PBE gives CuInPd in P3m1, No. 156 a volume per atom of 16.4 A^3/atom. r²SCAN gives Ba₂O₆SnTi in P4/mmm, No. 123 a volume per atom of 13.5 A^3/atom. PBE+D3(BJ) predicts that berlinite (AlO₄P) has a volume per atom of 12.6 A^3/atom. In experiments on it, the volume is 12.88 Å³/atom (298 K, diffraction). PET-OMat-S (machine-learned potential) predicts that AgAl₂Cu₄Ni in R3m, No. 160 (ε_[11-20] = +0.8%, uniaxial) has a volume per atom of 13.0 A^3/atom. r²SCAN gives HgPb₂Sn in Cm, No. 8 (6 GPa) a volume per atom of 25.8 A^3/atom. r2SCAN+SOC gives IrO2 in P42/mnm (-3% uniaxial strain along [110]) a volume per atom of 10.4 A^3/atom. Experimentally, unstrained IrO2 (P42/mnm) has a volume of 10.68 Å³/atom (diffraction). GFN1-xTB (tight binding) gives face-centered cubic Ag a volume per atom of 18.9 A^3/atom. In the lab, Ag (Fm-3m) shows a volume of 16.87 Å³/atom (diffraction). PET-OMat-S (machine-learned potential) gives ordered In₀.₂Ga₀.₈As in R3m, No. 160 (ε_[1-100] = +0.8%, uniaxial) a volume per atom of 25.1 A^3/atom. PBEsol gives Al4Sb3P in P-43m (-1% biaxial strain in the (001) plane) a volume per atom of 26.6 A^3/atom. PET-OMat-S+D3(BJ) (machine-learned potential) gives N₇Sc₄Y₃ in C2/m, No. 12 ((001) plane strained biaxially by -1.2%) a volume per atom of 12.4 A^3/atom. PET-MAD-S 1.6 (machine-learned potential) predicts that Al₆Ni₃PtRh₂ in Pmm2, No. 25 ((100) plane strained biaxially by +1.5%) has a volume per atom of 13.0 A^3/atom. PBEsol gives AlGa₂N₄Sc in R3m, No. 160 a volume per atom of 9.6 A^3/atom. PBE+D3(BJ) predicts that S₄SnV in P3m1, No. 156 ((0001) plane strained biaxially by -0.75%) has a volume per atom of 19.6 A^3/atom. MEAM (force field) gives hcp Ni in P63/mmc (+0.8% uniaxial strain along [1-100]) a volume per atom of 11.0 A^3/atom. Experimentally, unstrained Ni (Fm-3m) has a volume of 10.94 Å³/atom (293 K, diffraction). PBE gives TiTaSi2 in Immm (+1% biaxial strain in the (010) plane) a volume per atom of 15.5 A^3/atom. PBEsol predicts that MnPd in P4/mmm, No. 123 has a volume per atom of 13.9 A^3/atom. When MnPd (P4/mmm) is measured, the volume is 14.84 Å³/atom (diffraction). PBE predicts that IrLi₂O₆Re in R-3, No. 148 has a volume per atom of 10.2 A^3/atom. PBE predicts that MgS₂Sr in R-3m, No. 166 has a volume per atom of 22.6 A^3/atom. PBEsol gives alpha-N₄Si₃ a volume per atom of 10.6 A^3/atom. Experiment gives N4Si3 (P31c) a volume of 10.49 Å³/atom (diffraction). revTPSS gives rock-salt PbSe in Fm-3m, No. 225 ((001) plane strained biaxially by +2%) a volume per atom of 30.1 A^3/atom. Experimentally, unstrained PbSe (Fm-3m) has a volume of 28.71 Å³/atom (diffraction). PET-OMat-S (machine-learned potential) predicts that Ba₂LaRuSe₆ in R-3, No. 148 (1.5 GPa) has a volume per atom of 28.9 A^3/atom. PBEsol predicts that Ba₂LaNbO₆ in C2/m, No. 12 ((100) plane strained biaxially by -3%) has a volume per atom of 15.4 A^3/atom. In the lab, unstrained Ba2LaNbO6 (C2/m) shows a volume of 16.10 Å³/atom (diffraction). PBE predicts that C₆CdCs₂FeN₆ in Fm-3m, No. 225 ((001) plane strained biaxially by -1.2%) has a volume per atom of 19.5 A^3/atom. SevenNet-0 (machine-learned potential) gives monoclinic O₃W in P2₁/c, No. 14 (ε_[001] = +1.6%, uniaxial) (remark: doubtful) a volume per atom of 14.5 A^3/atom. When unstrained O3W (P21/c) is measured, the volume is 13.24 Å³/atom (diffraction). PBEsol gives ordered InP₀.₅As₀.₅ in Pm, No. 6 ((001) plane strained biaxially by -0.5%) a volume per atom of 26.6 A^3/atom. PBEsol gives CdZnO2 in P-4m2 (-0.5% biaxial strain in the (100) plane) a volume per atom of 13.8 A^3/atom. rVV10 gives S₃Sb₂ in R-3m, No. 166 a volume per atom of 25.1 A^3/atom. Experimentally, S3Sb2 (Pnma) has a volume of 24.38 Å³/atom (293 K, diffraction). PBE gives PbAs2S4 in Pnma (-1.5% uniaxial strain along [001]) a volume per atom of 23.5 A^3/atom. In experiments on unstrained PbAs2S4 (Pnma), the volume is 23.16 Å³/atom (diffraction). PBE gives BaN₃Sn in Pm-3m, No. 221 a volume per atom of 15.8 A^3/atom. PET-OMat-S (machine-learned potential) predicts that GeMgP₄Si₂ in I-4, No. 82 has a volume per atom of 21.0 A^3/atom. EAM (force field) gives Co₆TaW in P-6m2, No. 187 (ε_[11-20] = -1.2%, uniaxial) a volume per atom of 12.3 A^3/atom. LDA gives TiO2 in P42/nmc a volume per atom of 9.4 A^3/atom. In the lab, TiO2 (P42/mnm) shows a volume of 10.38 Å³/atom (diffraction).